{"formula": "tetragonal InHgZrHf", "sg": "I4/mmm, tetragonal", "case": "pressure: 15 GPa", "xc": "SevenNet-0 (machine-learned potential)", "remark": "without LO-TO splitting", "highest Γ-point phonon frequency [cm⁻¹]": 193}
{"formula": "cubic NiVSb", "sg": "F-43m, cubic", "case": "pressure: 2.5 GPa", "xc": "r2SCAN meta-GGA", "remark": "doubtful: the result may have an error that comes from the set-up or the analysis; without LO-TO splitting", "highest Γ-point phonon frequency [cm⁻¹]": 217}
{"formula": "Sn3SiGe4", "sg": "Cm", "xc": "PET-OMAD-S (machine-learned potential)", "remark": "without LO-TO splitting", "highest Γ-point phonon frequency [cm⁻¹]": 328}
{"formula": "hexagonal Ni5Ta", "sg": "P-62m, hexagonal", "case": "at the lattice parameters of VNi5", "xc": "r2SCAN meta-GGA", "remark": "without LO-TO splitting", "highest Γ-point phonon frequency [cm⁻¹]": 335}
{"formula": "tetragonal GaHfS", "sg": "P4/nmm, tetragonal", "xc": "PET-OMAD-S (machine-learned potential)", "remark": "without LO-TO splitting", "highest Γ-point phonon frequency [cm⁻¹]": 300}
{"formula": "diyttrium carbide electride", "sg": "R-3m, rhombohedral", "xc": "DFT-LDA", "remark": "without LO-TO splitting", "highest Γ-point phonon frequency [cm⁻¹]": 405}
{"formula": "tetragonal Mg2Sr2SiGe", "sg": "P4mm, tetragonal", "case": "under uniaxial strain of -1.5% in the [110] direction", "xc": "HSE06 hybrid DFT", "remark": "without LO-TO splitting", "highest Γ-point phonon frequency [cm⁻¹]": 302}
{"formula": "Co2Cd2Ge", "sg": "P-3m1", "xc": "DFT (PBEsol)", "remark": "without LO-TO splitting", "highest Γ-point phonon frequency [cm⁻¹]": 267}
{"formula": "monoclinic aluminum vanadate", "sg": "C2/m, monoclinic", "xc": "DFT (PBEsol)", "remark": "without LO-TO splitting", "highest Γ-point phonon frequency [cm⁻¹]": 992}
{"formula": "tetragonal CaNaRbH4", "sg": "I4mm, tetragonal", "xc": "BLYP", "remark": "without LO-TO splitting", "highest Γ-point phonon frequency [cm⁻¹]": 1164}
{"formula": "monoclinic CoC2N2S2", "sg": "C2/m, monoclinic", "xc": "r2SCAN+rVV10", "remark": "without LO-TO splitting", "highest Γ-point phonon frequency [cm⁻¹]": 2172}
{"formula": "Hf2S3Se", "sg": "C2/m", "xc": "rVV10", "remark": "without LO-TO splitting", "highest Γ-point phonon frequency [cm⁻¹]": 309}
{"formula": "monoclinic ZnGe2O5", "sg": "C2/c, monoclinic", "xc": "DFT (PBEsol)", "remark": "without LO-TO splitting", "highest Γ-point phonon frequency [cm⁻¹]": 855}
{"formula": "rhombohedral In2Al5As4Bi3", "sg": "R3m, rhombohedral", "xc": "DFT (PBEsol)", "remark": "without LO-TO splitting", "highest Γ-point phonon frequency [cm⁻¹]": 353}
{"formula": "Sr2MgTeO6", "sg": "C2/m", "xc": "DFT (PBEsol)", "remark": "without LO-TO splitting", "highest Γ-point phonon frequency [cm⁻¹]": 751}
{"formula": "rhombohedral FeFrF6", "sg": "R-3m, rhombohedral", "xc": "DFT (PBEsol)", "remark": "without LO-TO splitting", "highest Γ-point phonon frequency [cm⁻¹]": 666}
{"formula": "tetragonal InSc2LaN4", "sg": "I4/mmm, tetragonal", "xc": "PET-OMAD-S (machine-learned potential)", "remark": "without LO-TO splitting", "highest Γ-point phonon frequency [cm⁻¹]": 532}
{"formula": "PbZnO2", "sg": "Pnma", "case": "at 8 GPa", "xc": "PET-OMat-S (machine-learned potential)", "remark": "without LO-TO splitting", "highest Γ-point phonon frequency [cm⁻¹]": 519}
{"formula": "trigonal ReSeTe", "sg": "P3m1, trigonal", "xc": "r2SCAN+rVV10", "remark": "without LO-TO splitting", "highest Γ-point phonon frequency [cm⁻¹]": 240}
{"formula": "tetragonal Al4BaGe2Si", "sg": "P4/mmm, tetragonal", "xc": "DFT (PBEsol)", "remark": "without LO-TO splitting", "highest Γ-point phonon frequency [cm⁻¹]": 360}
{"formula": "calcite-type zinc carbonate", "case": "pressure: 3 GPa", "xc": "r2SCAN meta-GGA", "remark": "without LO-TO splitting", "highest Γ-point phonon frequency [cm⁻¹]": 1431, "experiment": "ZnCO3 (R-3c) at ambient pressure: highest zone-centre phonon 1408 cm⁻¹ (powder, Raman)"}
{"formula": "monoclinic InAuTe4", "sg": "C2/m, monoclinic", "case": "biaxially strained by -3% in the (001) plane", "xc": "DFT (PBEsol)", "remark": "without LO-TO splitting", "highest Γ-point phonon frequency [cm⁻¹]": 162}
{"formula": "cubic W5V3", "sg": "Im-3m, cubic", "xc": "DFT (PBEsol)", "remark": "without LO-TO splitting", "highest Γ-point phonon frequency [cm⁻¹]": 303}
{"formula": "Mo2Se3Te", "sg": "P-6m2", "xc": "rVV10", "remark": "without LO-TO splitting", "highest Γ-point phonon frequency [cm⁻¹]": 325}
{"formula": "rhombohedral potassium bifluoride", "sg": "R-3m, rhombohedral", "xc": "r2SCAN+D3(BJ)", "remark": "without LO-TO splitting", "highest Γ-point phonon frequency [cm⁻¹]": 1383, "experiment": "KHF2 (I4/mcm): highest zone-centre phonon 1450 cm⁻¹ (infrared absorption between 90 and 293 K)"}
{"formula": "cubic Li4Cl3Br", "sg": "Pm-3m, cubic", "case": "(001) plane strained biaxially by +2.4%, remaining dimensions unchanged", "xc": "HSE06 hybrid DFT", "remark": "without LO-TO splitting", "highest Γ-point phonon frequency [cm⁻¹]": 281}
{"formula": "trigonal Bi2BaO6", "sg": "P-31m, trigonal", "xc": "PBEsol+D3(BJ)", "remark": "without LO-TO splitting", "highest Γ-point phonon frequency [cm⁻¹]": 544}
{"formula": "orthorhombic SnLa3N", "sg": "Imm2, orthorhombic", "xc": "MACE-MPA-0 (machine-learned potential)", "remark": "without LO-TO splitting", "highest Γ-point phonon frequency [cm⁻¹]": 363}
{"formula": "rhombohedral Cd5S4Se", "sg": "R3m, rhombohedral", "xc": "HSE06 hybrid DFT", "remark": "without LO-TO splitting", "highest Γ-point phonon frequency [cm⁻¹]": 294}
{"formula": "rhombohedral ZnMgLi2N2", "sg": "R3m, rhombohedral", "xc": "PET-MAD-S 1.6+D3(BJ) (machine-learned potential)", "remark": "without LO-TO splitting", "highest Γ-point phonon frequency [cm⁻¹]": 588}
{"formula": "L12 SnPd3", "sg": "Pm-3m, cubic", "case": "(001) plane strained biaxially by +3.6%, remaining dimensions unchanged", "xc": "DFT (PBEsol)", "remark": "without LO-TO splitting", "highest Γ-point phonon frequency [cm⁻¹]": 177}
{"formula": "monoclinic Au3CaSr2Si6", "sg": "C2/m, monoclinic", "case": "at the lattice parameters of Sr2CaPd3Si6", "xc": "DFT (PBEsol)", "remark": "without LO-TO splitting", "highest Γ-point phonon frequency [cm⁻¹]": 329}